DFT results

* Ag12Ga3Sn (P4/mmm): r2SCAN meta-GGA formation energy 0.03 eV per atom
* Ge3SeTe2 (Pmmn), under uniaxial strain of +2.4% in the [100] direction, other dimensions fixed: PET-OMat-S (machine-learned potential) energy relative to the unstrained cell 3.519 meV/atom, uniaxial stress, positive in tension 1.792 GPa
* Ra2Sr2SiGe (P-4m2), keeping the Ba2Sr2SiGe lattice: r2SCAN meta-GGA mean distance to the nearest neighbour 3.394 Å, mean distance from the Ra site to its 4 nearest neighbours 3.399 Å
* AgGe2As3 (Imm2): r2SCAN+SOC density of states within about 0.2 eV of the Fermi level 0.124 states/eV per atom
* monoclinic CdSiO3, +2% axial strain in the [010] direction: HSEsol theoretical smallest direct gap 4.341 eV [experiment: unstrained CdSiO3 (P21/c): band gap = 5.1 eV (powder, 10 K, synchrotron UV-VUV luminescence excitation edge)]
* C5H7N3O3 (P21/c): optB88-vdW volume 8.8 Å³ per atom [experiment: volume = 9.42 Å³/atom (90 K, diffraction)]
* Sr2AuPd3Ga4 (P-4m2): mBEEF density of states within about 0.2 eV of the Fermi level 0.495 states/eV per atom
* Au2Si (Fm-3m): HSE06 hybrid DFT volume 17.9 Å³ per atom
* Cu3POSe3 (Cm): HSE06 hybrid DFT theoretical band gap 1.30 eV
* C4H12Br4FeP (F-43m), at 1 GPa: r2SCAN+D3(BJ) hole mass (harmonic mean over directions) 0.991 m_e, largest spin moment on one atom 3.844 μB
* Sn3Cu2AgS8 (R-3m): DFT-LDA density of states within about 0.4 eV of the Fermi level 0.331 states/eV per atom
* Pd3In2 (P-3m1): HSE06 hybrid DFT formation energy -0.55 eV per atom
* RuIrCo (Pmm2): DFT (PBEsol) volume 12.6 Å³ per atom
* PdCo3GeSi3 (R3), at a pressure of 10 GPa: PET-OMAD-S (machine-learned potential) volume 11.2 Å³ per atom
* CoAsO4 (C2/m): r2SCAN+rVV10 shortest distance from Co to another atom 1.898 Å
* ZrCrAs (Pnma): r2SCAN+rVV10 net magnetic moment 0.00 μB per atom
* Mg4GaSn5 (P4/mmm): r2SCAN meta-GGA volume 23.4 Å³ per atom
* WFe2Zn (P4/mmm): HSE12 net magnetic moment 1.45 μB per atom
* MgAgAlSe3 (Cm): rSCAN hole mass (harmonic mean over directions) 0.960 m_e
* Rb2PbTe2 (Ibam): AM05 hole mass (harmonic mean over directions) 1.637 m_e
* Ti5Mo4Al (P4/mmm): PET-OMat-S (machine-learned potential) volume 16.0 Å³ per atom
* GdAgOSe (P4/nmm): r2SCANh largest spin moment on one atom 6.782 μB
* ZnPb4S2Se3 (I-4m2): SevenNet-l3i5 (machine-learned potential) formation energy -0.42 eV per atom
* PbZnTe2 (R3m): HSE06+D3 theoretical smallest direct gap 1.252 eV
* CuP2CrSe6 (C2): r2SCAN+rVV10 lattice constant a 6.207 Å, lattice constant b 10.75 Å, lattice constant c 6.950 Å, density 4.872 g/cm³, mean distance to the nearest neighbour 2.279 Å, β of the conventional cell 106.9 ° [experiment: a = 6.221, b = 10.77, c = 6.935 Å (diffraction, on the paper's own axes)]
* LaRhGa (P-62m): BEEF-vdW volume 21.5 Å³ per atom
* Fe3SiTe2 (P63/mmc): r2SCAN+rVV10 (remark: without LO-TO splitting) highest zone-center phonon frequency 397 cm⁻¹
* ScTaCo (P4/nbm): HSE06 hybrid DFT theoretical band gap 0.00 eV
* Ti2Cu (Fd-3m): SevenNet-l3i5 (machine-learned potential) formation energy -0.07 eV per atom [experiment: Ti2Cu (I4/mmm): formation enthalpy = -24.6 kJ/mol (calorimetry)]
* Ga2P2SnO8 (P-3): rev-vdW-DF2 volume 14.9 Å³ per atom
* Sr2CdZnO2S2 (P3m1), keeping the Ba2CdZnO2S2 lattice: DFT-LDA theoretical band gap 1.82 eV
* Rh2RuAl4 (R3m), -1% biaxial strain in the (0001) plane: HSE06 hybrid DFT (remark: doubtful: the average over energy may be far from the value at the Fermi level itself, and can even change the other way) density of states within about 0.2 eV of the Fermi level 0.440 states/eV per atom